First-principles data

Q: What does r²SCAN give for the (100) surface of Mg3SSeTe (space group Imm2) (8.5 Å film) (remark: doubtful: it includes the strain energy of another functional's geometry)?
A: The surface energy per unit area is 0.5 J/m2.

Task: estimate the PBE+D3(BJ) result for a nanosheet of W₃S₄Se₂ (space group #8) (number of layers: 2).
Answer: cleavage energy Ecl 0.6 J/m2

Task: estimate the PET-OMAD-S (machine-learned potential) result for the (100) surface plane of Na₃Sn (space group #139) (slab thickness = 4.8 Å).
Answer: surface energy per unit area 0.3 J/m2

Task: estimate the GGA-PBEsol result for the (010) surface plane of PtPdTe₄ (space group #14) (slab thickness = 13.5 Å).
Answer: mean nearest-neighbour distance 2.687 Å, film thickness t from the outermost nuclear positions 11.71 Å and shortest interatomic distance 2.653 Å

Task: estimate the PET-MAD-S 1.6 (machine-learned potential) result for a Cd-for-Al substitution in Ga₂AlAs₂Sb (space group #156) (substitution level 1/4).
Answer: energy of substitution 0.8 eV

Q: What does GGA-PBE give for a neutral Te-on-Se antisite in Cr2SeTe (space group P-3m1) (32-atom cell)?
A: The average nearest-neighbor outward relaxation at the defect site is 0.095 Å and the maximum displacement of a host atom from its unrelaxed position is 0.104 Å.

Task: estimate the PET-MAD-S 1.6+D3(BJ) (machine-learned potential) result for In2SeS (space group R3m).
Answer: formation energy from the elements -0.7 eV atom⁻¹

Experimentally, Pd (Fm-3m) has a plasma energy of 6.5 eV (crystalline, Drude fit).
Q: What does revTPSS give for fcc Pd?
A: The polarization-averaged intraband plasma energy is 7.483 eV and the ρ × λ (directional average) is 4.147 10⁻¹⁶ Ω m².

Task: estimate the PBE+D3(BJ) result for a nanosheet of ordered InTe₀.₅Se₀.₅ (space group #160) (number of layers: 3) (remark: doubtful).
Answer: ionisation energy 4.8 eV

Q: What does LDA give for the (100) surface plane of beta-Sn (space group #141) (slab thickness = 11.7 Å)?
A: The density of electronic states g(E) within roughly 0.2 eV on either side of the Fermi level is 0.515 states/eV per atom.

When NbB (Cmcm) is measured, the volume is 11.39 Å³/atom (diffraction).
Task: estimate the LDA result for NbB (space group #139).
Answer: volume 12 Å³/atom

Task: estimate the GGA-PBE result for the (101) surface of Ta2Co (space group I4/mcm) (9.7 Å film).
Answer: surface energy per unit area 2.8 J/m2

Q: What does r²SCAN give for Sc3Y2AlN6 (space group C2)?
A: The bulk modulus K is 173 GPa.

Q: What does rSCAN give for Ba₂SrHfTi₂O₉ (space group #65)?
A: The computed band gap is 2.5 eV.

Q: What does GGA-PBE give for Mg₆Te₅Se (space group #157)?
A: The volume is 33 Å³/atom.

Experimentally, AgBr (Fm-3m) has a band gap of 2.5 eV (powder, UV-vis diffuse reflectance).
Task: estimate the optB88-vdW result for rock-salt AgBr.
Answer: computed largest spacing between adjacent energy levels near the Fermi level 0.964 eV and computed E_LUMO − E_HOMO 0.964 eV

Q: What does GGA-PBE give for the (0001) surface plane of β-Ge₃N₄ (space group #176) (slab thickness = 6.2 Å)?
A: The computed band gap is 1.2 eV.

Task: estimate the r²SCAN result for ordered Ga₀.₆Al₀.₄As (space group #8).
Answer: lattice parameter a 6.947 Å, lattice parameter b 4.012 Å and cell length c 16.52 Å

Q: What does GGA-PBEsol give for Sb substituting for Se in CdHgSSe (space group P3m1) (1 in 9) (remark: doubtful: the moment doesn't fit the electron count, so bands are partly filled on this k-mesh)?
A: The net spin magnetization integrated over the cell is 0.511 μ_B and the largest local magnetic moment (spin contribution) is 0.087 μ_B.

Task: estimate the r²SCAN result for a Cd-for-Tl substitution in AgTlTe (space group #62) (Cd doping level: 12.5%).
Answer: lattice parameter a 8.918 Å, lattice parameter b 4.861 Å, cell length c 7.901 Å, average nearest-neighbor distance at the 14-coordinate dopant site 3.560 Å and lattice volume change on a per-atom basis 0.149 %

Q: What does PBE0 give for a neutral vacant Sb site in NaBeSb (space group #194) (-1.6% biaxial strain in the (0001) plane, 24-atom supercell)?
A: The largest local magnetic moment (spin contribution) is 0.084 μ_B.

Task: estimate the LDA result for a (111)-oriented film of MgAg₃ (about 7 Å thick, with titanium in place of the outermost magnesium).
Answer: total magnetic moment per atom 0.3 Bohr magnetons per atom

Q: What does r²SCAN give for ordered InAs₀.₂₅P₀.₇₅ (space group #215)?
A: The computed largest spacing between adjacent energy levels near the Fermi level is 0.777 eV and the computed E_LUMO − E_HOMO is 0.777 eV.

Q: What does HSE give for Sr₂ZrSnO₆ (space group #87)?
A: The computed band gap is 5.8 eV.

Task: estimate the HSE result for the (112̄0) surface plane of GaAlAsSb (space group #156) (slab thickness = 8.5 Å).
Answer: EA 3.7 eV

Q: What does PBE0 give for Na3Cu5O4 (space group Cm)?
A: The computed largest spacing between adjacent energy levels near the Fermi level is 3.012 eV and the computed E_LUMO − E_HOMO is 3.012 eV.

Q: What does GGA-PBEsol give for TiGeSi₂N₄O₂ (space group #1)?
A: The crystallographic density Dx is 3.254 g/cm^3, the mean nearest-neighbour distance is 1.704 Å, the lattice parameter a is 5.058 Å, the lattice parameter b is 5.475 Å, the cell length c is 5.492 Å and the average distance from Ge to its 4 nearest neighbors is 1.820 Å.

In experiments on GaAlO3 (alloy, R-3c), the band gap is 6.45 eV (film, XPS energy-loss onset).
Q: What does GGA-PBEsol give for a Si-for-Ga substitution in GaAlO₃ (space group #161) (substitution level 1/8)?
A: The computed largest spacing between adjacent energy levels near the Fermi level is 3.728 eV and the computed E_LUMO − E_HOMO is 0.000 eV.

Task: estimate the LDA result for a nanosheet of 1T-PtSe₂ (space group #164) (number of layers: 2).
Answer: EA 4.9 eV

Q: What does GGA-PBEsol give for the (100) surface plane of ordered Mo₀.₅W₀.₅Si₂ (space group #65) (slab thickness = 6.8 Å)?
A: The surface energy per unit area is 2.5 J/m2.

Q: What does HSE06@PBE give for the (11-20) surface of KAsF6 (space group R-3) (7.4 Å film)?
A: The computed minimum direct band gap is 8.123 eV.

Q: What does GGA-PBE give for the (110) surface of CsCl-type CoSi (space group Pm-3m) (7.9 Å film)?
A: The mean nearest-neighbour distance is 2.347 Å, the film thickness t from the outermost nuclear positions is 6.073 Å and the shortest interatomic distance is 2.291 Å.